First-principles data

Task: estimate the WC result for Zr3N4 in R-3m.
Answer: calculated energy gap 1.0 eV
Measurements on Zr3N4 (phase not stated) find a band gap of 2.2 eV (approximate value).

Task: estimate the PBEsol+D3 result for LaBi in P4/mmm (on the lattice of LaSb).
Answer: calculated energy gap 0.0 eV
As measured, unstrained LaBi (NaCl type, Fm-3m) has a band gap of 0 eV (a metal, no gap).

Task: estimate the r²SCAN result for hexagonal MnCoGe in P$\bar{6}$2m, no. 189 (remark: doubtful: it relaxed to a cell whose proportions differ from the given one's by over 8%).
Answer: second-order elastic constant C$_{13}$ 120.3 GPa, second-order elastic constant C$_{33}$ 151.7 GPa, second-order elastic constant C$_{44}$ 80.12 GPa, highest spin moment of any atom 3.647 μ_B, ν (Hill average) 0.319 and polycrystalline longitudinal sound velocity 5.250 km/s
When MnCoGe (hexagonal Ni2In-type, P63/mmc) is measured, the ordered moment is 2.4 μB (for Mn, NMR).

Task: estimate the PET-OMat-S (machine-learned potential) result for cubic Nb$_{6}$NiPt in Pm$\bar{3}$, no. 200.
Answer: formation enthalpy -0.2 eV/atom